Computed values

formula  symmetry  measured  method  formation energy per atom [eV atom⁻¹]
CaZrGa  P4/nmm  -  PBEsol  -0.32
AlInO2  I4mm  -  MACE-MPA-0 (machine-learned potential)  -1.98
NiSi  Fm-3m  NiSi (Pnma): formation enthalpy = -86.3 kJ/mol  PET-OMat-S (machine-learned potential)  0.03
BaMgGa  P4/nmm  -  r2SCAN  -0.37